At the PW91 level, Na2TaNbO6 (P4/mmm) (+1.12% shear strain between [001] and [100]) shows a calculated VBM–CBM gap of 1.74 eV.
At the PBE0 level, ScInO3 (R32) (+1% biaxial strain in the (0001) plane) shows a calculated VBM–CBM gap of 5.06 eV.
According to PBE0, GeSi2O6 (C222) (at 9 GPa) has a calculated VBM–CBM gap of 7.31 eV.
Experimentally, unstrained BaTiO3 (Pm-3m) has a band gap of 3.41 eV (thermal gap from high-temperature equilibrium conductivity (above 600 C), conductivity minimum vs PO2). According to PBE, cubic perovskite barium metatitanate (-1.2% uniaxial strain along [111]) has a calculated VBM–CBM gap of 1.85 eV.
At the PBE0@PBE level, a sheet of SnGeHf2O6 shows a calculated VBM–CBM gap of 5.10 eV.
At the GLLB-SC level, GeSi3 (P2/m) (-1% uniaxial strain along [100]) shows a calculated VBM–CBM gap of 0.46 eV.
At the PBE level, GaAlAsSb (R3m) (+1.6% biaxial strain in the (0001) plane, other dimensions held) shows a calculated VBM–CBM gap of 0.00 eV.
When Ba2BiTaO6 (R-3) is measured, the band gap is 3.2 eV (film, 40 nm, optical absorption). According to HSE06@PBE, cubic Ba2BiTaO6 (Fm-3m) has a calculated VBM–CBM gap of 3.87 eV.